Calculated properties

HSE06 run on Y2NBi [No. 129], (100) surface, thickness t = 9.0 Å finished: computed Eg^dir = 0.699 eV
HSE06 run on ScAl5N6 [No. 157], (10-10) surface, thickness t = 9.6 Å finished: computed Eg^dir = 4.299 eV
HSE06+D3(BJ) run on Te2Se [P63mc], sheet, 4 layers (remark: doubtful: the gap is so narrow that the bands may be crossed or inverted) finished: computed Eg^dir = 0.331 eV
optB88-vdW run on ordered Si0.5Ge0.5 [No. 12] finished: computed Eg^dir = 0.889 eV
r2SCAN+D3(BJ)-ATM run on Fr2Tl3I5 [No. 12], (010) surface, thickness t = 5.1 Å finished: computed Eg^dir = 3.573 eV
r2SCAN run on SnTiO3 [No. 11], (010) surface, thickness t = 5.6 Å finished: computed Eg^dir = 2.714 eV
HSE06 run on InGa4N2As3 [R3m], (11-20) surface, 3.7 Å film finished: computed Eg^dir = 2.623 eV
HSE12s run on In2GaP2Sb [No. 8], (010) surface, thickness t = 6.3 Å finished: computed Eg^dir = 1.257 eV
PBEsol run on ordered Mg0.4Cd0.4Zn0.2S [No. 44], (100) surface, thickness t = 4.0 Å finished: computed Eg^dir = 2.554 eV
HSE12s+SOC run on GaAl2P2Sb [No. 8], (010) surface, thickness t = 10.0 Å finished: computed Eg^dir = 1.470 eV
vdW-DF2 run on K6O2Se [No. 162] finished: computed Eg^dir = 0.636 eV
HSE06 run on Cd4ZnSTe4 [Imm2], (100) surface, 6.7 Å film (remark: doubtful: the cells may differ in a second way, such as a distortion that only some of them made, so their differences needn't come from the stated change) finished: computed Eg^dir = 2.068 eV
r2SCAN+D3(BJ) run on Pt3TeS2Se3 [Cm], sheet, 2 layers finished: computed Eg^dir = 0.784 eV
HSE03 run on WAlO4 [C2/m], (110) surface, 9.7 Å film finished: computed Eg^dir = 1.996 eV
HSE06 run on strontium zincate [No. 62], (100) surface, thickness t = 8.7 Å (remark: doubtful: the cells may differ in a second way, such as a distortion that only some of them made, so their differences needn't come from the stated change) finished: computed Eg^dir = 2.781 eV [experimental value: SrZnO2 (Pnma): band gap 3.95 eV (nanostructure, optical absorption edge)]
rVV10 run on titanium disulphide [No. 186], freestanding sheet, 3-layer stack (remark: doubtful: the gap is so narrow that the bands may be crossed or inverted) finished: computed Eg^dir = 0.398 eV
HISS run on Hf2SnSSe5 [No. 8], freestanding sheet, 2-layer stack finished: computed Eg^dir = 1.748 eV
BEEF-vdW run on MgHg2Se3 [No. 44] finished: computed Eg^dir = 0.218 eV
HSE06 run on Cd2ZnSeTe2 [No. 36], (010) surface, thickness t = 11.4 Å finished: computed Eg^dir = 2.114 eV
HSE06 run on calcium nitride fluoride [No. 227] finished: computed Eg^dir = 3.012 eV
HISS run on cesium chlorostannate [No. 164], (10-10) surface, thickness t = 6.2 Å finished: computed Eg^dir = 5.030 eV [experimental value: bulk Cs2SnCl6 (cubic vacancy-ordered double perovskite, Fm-3m): optical gap 3.97 eV (powder, UV-visible reflectance/absorption)]
r2SCAN+rVV10 run on SrSn2Te3 [No. 26], (110) surface, thickness t = 4.0 Å finished: computed Eg^dir = 1.496 eV
HISS run on ordered HfS0.5Se1.5 [No. 31], freestanding sheet, 1 monolayer finished: computed Eg^dir = 1.771 eV, harmonic mean of the directional hole effective masses = 0.211 m_0 [experimental value: bulk HfS0.5Se1.5 (alloy, P-3m1): band gap 1.35 eV (300 K, optical absorption edge)]
r2SCAN run on MgC2 [P42/mnm], (110) surface, 11.1 Å film finished: computed Eg^dir = 2.844 eV
HSE06 run on ordered Sn0.4Ge0.2Si0.4 [No. 12], (001) surface, 11.5 Å thick hydrogen-passivated film finished: computed Eg^dir = 0.942 eV
HSEsol run on In3Al2P3Sb2 [R3m], (11-20) surface, 8.4 Å film finished: computed Eg^dir = 1.828 eV
HSE06@PBE run on lithium metastannate [No. 36], (100) surface, thickness t = 5.0 Å finished: computed Eg^dir = 4.132 eV
MGGAC run on lanthanum diarsenide [No. 14] finished: computed Eg^dir = 1.254 eV
HSE06 run on ordered In0.75Ga0.25As [No. 156], (11-20) surface, thickness t = 6.3 Å finished: computed Eg^dir = 1.623 eV [experimental value: bulk In0.75Ga0.25As (alloy, F-43m): band gap 0.57 eV (12 K, band-to-band photoluminescence peak)]
HSE06 run on In5N3P2 [No. 160], (11-20) surface, thickness t = 7.5 Å finished: computed Eg^dir = 1.129 eV
HISS run on scandium sesquitelluride [No. 148], (10-10) surface, thickness t = 8.1 Å finished: computed Eg^dir = 1.333 eV
HISS run on UBi2O6 [P-3m1], (11-20) surface, 3.9 Å film finished: computed Eg^dir = 4.557 eV